r²SCAN+D3(BJ)-ATM run on Cs2IrClBr5 (space group I4mm) finished: net moment = 0.11 μB per atom
DFT (r2SCAN) run on CrFeCoGa (space group F-43m) (remark: doubtful) finished: net moment = 0.50 μB per atom [experiment: saturation moment per atom 0.5175 μB (cubic quaternary Heusler, LiMgPdSn type, 8 K, magnetisation isotherm)]
hybrid DFT (HSE06) run on MgFe4Sn6 (space group I-42m), (100)-oriented surface, 9.8 Å film finished: net moment = 0.97 μB per atom
DFT (PBEsol) run on Ni5AuIn2 (space group I4/mmm) finished: net moment = 0.03 μB per atom
DFT (r2SCAN) run on Mn2Fe2NiPd2 (space group I4mm) finished: net moment = 1.54 μB per atom
DFT (r2SCAN) run on Cr2In4SeS7 (space group Cm) finished: net moment = 0.53 μB per atom
MS0 run on LaYMo2O8 (space group I-4m2) finished: net moment = 0.17 μB per atom
DFT (PBEsol) run on GdB2, (11-20) surface slab, about 8 Å thick, with Sc for the outermost Gd finished: net moment = 1.42 μB per atom